Calculated properties

AlNbO3 (P-6m2) was studied in r2SCAN, Reuss's bound at 300 K, where its B_R (300 K, r2SCAN) equals 240.4 GPa. Mn2NTe (Cmcm) was studied in r2SCAN, where its calculated band-gap energy equals 0.00 eV. Within r2SCAN, CaCo2GeO6 (C2/m) is found to have a ρ_calc of 4.78 g/cc, a signed distance to the hull of all other phases (positive above) of -12 meV/atom and a cohesion energy of 5.19 eV/atom. Within r2SCAN, NbWGeSi3 (P4mm) is found to have a shear modulus of 168 GPa and a Young's modulus E of 392 GPa. KNiF5(101) (P212121) (NSP calculation) was studied in r2SCAN, where its surface formation energy equals 0.36 J m⁻². KAuAl2Te4 (I41/acd) was studied in r2SCAN, where its ΔE_f equals -0.60 eV/atom. SrCaAgInAs2H2 (Pmna) was studied in r2SCAN, where its ρ_calc equals 5.35 g/cc, its signed distance to the hull of all other phases (positive above) equals 59 meV/atom and its cohesion energy equals 3.11 eV/atom. Au2SnSb (Pmmn) was studied in r2SCAN, where its calculated band-gap energy equals 0.00 eV. Ni3MnO6 (R3) was studied in r2SCAN+U, where its shear modulus equals 108 GPa and its Young's modulus E equals 276 GPa. GaSi2Se (P-3m1) was studied in HSE06, where its calculated band-gap energy equals 1.36 eV. 211 MAX phase vanadium aluminum carbide (spin-orbit: if heavy) was studied in phonons alone in r2SCAN, at 300 K, where its intrinsic (phonon-limited) resistivity ρ at 300 K equals 18.59 uOhm cm and its electronic mean free path ℓ at T = 300 K from r²SCAN, with any spin–orbit coupling correction included equals 7.0 nm. Experiment gives V2AlC (P63/mmc) a resistivity of 26 μΩ cm (295 K). BaCuSbH (P4/nmm) was studied in r2SCAN+rVV10, for the best-conducting or the mean polarisation, where its first plasmon energy E_p (best-conducting or mean polarisation) equals 1.35 eV.